Simulation summary

CaGaI₃ (Cmcm) | r²SCAN+rVV10 | magnetic moment 0.00 μB per atom
Rh₃Ga₂Ge₅ (I4/mmm), pH: 7 | a Pourbaix diagram (r²SCAN, with tabulated energies of ions and oxides) | Pourbaix decomposition energy at pH 7 and 0 V 0.34 eV per atom | atomic fraction lost to dissolution or gas evolution at pH 7 and 0 V (excluding O and H) 20 % | Pilling–Bedworth ratio for the O-containing solids formed at pH 7 and 0 V 0.3
Ca₂Ni₂O₅ (C2) | r²SCAN+U | density ρ 3.68 g/cc
CaSiN2 (P212121) | PBEsol, at the ground state's structure | Ce(III) 5d level depth below EC (est.) 1.49 eV
Ce₃Ta₂N₆(103) slab (I4/mmm) | r2SCAN | surface energy σ 1.37 J m⁻²
tantalum oxynitride(111) slab (Pca2₁) | r2SCAN (remark: may be polar) | surface energy σ 1.70 J m⁻²
KPaIr₂(331) slab (Fm3̄m) | r2SCAN | surface energy σ 0.06 J m⁻²
NbNi2Si2 (I4/mmm) | r2SCAN | magnetic moment 0.00 μB per atom